At the PBE+D3(BJ) level, trigonal B<sub>2</sub>NP [P3m1] shows a lattice constant a of 2.686 Å, a lattice constant c of 18.87 Å, a density of 2.815 g/cm³, a mean distance to the nearest neighbour of 1.685 Å, a shortest distance from B to its first shell of neighbours of 1.535 Å and a longest distance from B to its first shell of neighbours of 1.903 Å. At the MACE-MPA-0 (machine-learned potential) level, orthorhombic Al<sub>7</sub>Ga [Cmmm] (-2% uniaxial strain along [010]) shows a volume of 16.5 Å³/atom. According to r2SCANh, rock-salt ScN [Fm-3m] (remark: doubtful: the step to a band edge, which was taken from another method's bands, may not hold here) has a computed smallest direct gap of 1.980 eV. In experiments on it, the smallest direct gap is 2.1 eV (rock-salt). At the LDA level, rhombohedral S<sub>3</sub>SnSr [R3m] (remark: doubtful: it includes the strain energy of another functional's geometry) shows a formation energy of -0.91 eV/atom. At the rigid-ion Morse (force field) level, orthorhombic GeO<sub>4</sub>Sn [Pmn2<sub>1</sub>] (-1% biaxial strain in the (010) plane) shows an energy relative to the unstrained cell of 2.621 meV/atom and a mean in-plane stress, positive in tension of -3.977 GPa. At the optB88-vdW level, hexagonal N<sub>3</sub>Nb<sub>2</sub>Ta [P-62m] (remark: doubtful: it includes the strain energy of another functional's geometry) shows a formation energy of -1.40 eV/atom. According to PBEsol, hexagonal STi [P6<sub>3</sub>/mmc] (+3% uniaxial strain along [11-20]) has a volume of 14.5 Å³/atom. As measured, unstrained STi (P63/mmc) has a volume of 15.18 Å³/atom (diffraction). According to LAK, monoclinic Al<sub>3</sub>InN<sub>4</sub> [Cm] (+1.5% uniaxial strain along [010]) has an electron effective mass of 0.27 m_e. At the PBE level, InGaO3 [R3c] shows a static dielectric constant of 16.2. According to PET-OMat-S (machine-learned potential), Zr2CoNiIn [Cmmm] (-1.5% biaxial strain in the (001) plane) has a volume of 17.0 Å³/atom. At the rev-vdW-DF2 level, trigonal Mo<sub>2</sub>STe<sub>3</sub> [P-3m1] (-0.75% biaxial strain in the (0001) plane) shows a lattice constant a of 3.413 Å, a lattice constant c of 27.40 Å, a density of 7.289 g/cm³, a mean distance to the nearest neighbour of 2.628 Å, a shortest distance from Mo to its first shell of neighbours of 2.453 Å and a longest distance from Mo to its first shell of neighbours of 2.726 Å. According to r2SCANh, Li2TaSbO6 [R-3] has a computed band gap of 4.31 eV. At the PBE level, Sn3Si4Ge7 [R3m] (+0.5% biaxial strain in the (0001) plane) shows an energy relative to the unstrained cell of 0.439 meV/atom and a mean in-plane stress, positive in tension of 0.661 GPa. At the rev-vdW-DF2 level, trigonal C<sub>3</sub>HfNbTa [P3m1] shows a computed band gap of 0.00 eV. According to PBEsol, orthorhombic O<sub>10</sub>Sb<sub>2</sub>TaV [Amm2] (+0.75% biaxial strain in the (010) plane) (remark: doubtful) has a hole mass (harmonic mean over directions) of 2.348 m_e. According to PBEsol, Zn2Cd4Se3Te3 [P3m1] has a formation energy of -0.45 eV/atom.